DFT results

crystal & symmetry & case & theory & remark & result & experimental value \\
\hline
w-BN & P6$_3$mc & uniaxially strained by -4.5% along [11$\bar{2}$0], zero transverse strain & DD-r2SCANH & - & calculated smallest direct gap 10.45 eV & BN (hexagonal (layered), P63/mmc): smallest direct gap 6.42 eV (film, 300 K, photocurrent excitation spectroscopy) \\
GaAl$_2$N$_2$P & I$\bar{4}$m2 & - & revTPSS & - & density of states within about 0.2 eV of the Fermi level 0.057 states/eV per atom & - \\
NbTaCo & Imma & - & HSE06 hybrid DFT & doubtful: a missing or small moment may come from starting with too little spin, or none & lowest optical phonon at the zone centre (negative if imaginary) -35.50 cm⁻¹ & - \\
MgZrGa$_2$ & P4/mmm & - & DFT-LDA & - & density of states within about 0.2 eV of the Fermi level 0.321 states/eV per atom; mean Fermi velocity 6.862 10⁵ m/s & - \\
CaPbCdO2Br2 & Cm & - & vdW-DF-C09 & doubtful & hole mass (harmonic mean over directions) 0.811 m_e & - \\
SrBe$_2$As$_2$ & I4/mmm & - & r2SCAN meta-GGA & - & hole mass (harmonic mean over directions) 0.214 m_e & - \\
CoPd$_3$ & P4/mmm & (001) in-plane biaxial strain of -1% & HSE06 hybrid DFT & - & calculated band gap 0.00 eV & - \\
MgNbCu$_4$ & F$\bar{4}$3m & - & SevenNet-l3i5 (machine-learned potential) & - & formation energy 0.01 eV/atom & - \\
ordered Mg$_{0.5}$Hg$_{0.5}$C$_2$N$_2$S$_2$ & I$\bar{4}$ & - & OFR2 & doubtful: it relaxed to a cell whose proportions differ from the given one's by over 8% & volume 18.7 Å³/atom & - \\
AlBN2 & P3m1 & at 6 GPa & TM & - & volume 8.0 Å³/atom & - \\
Zn$_3$MoO$_6$ & R3 & (0001) in-plane biaxial strain of -2% & MGGAC & - & calculated smallest direct gap 2.136 eV & - \\
diamond (C) & - & (110) in-plane biaxial strain of -1.5% & HSE06+BSE & - & refractive index at 589 nm with excitons 2.494 & unstrained C (diamond, Fd-3m): refractive index 2.42 (at 514.5 nm) \\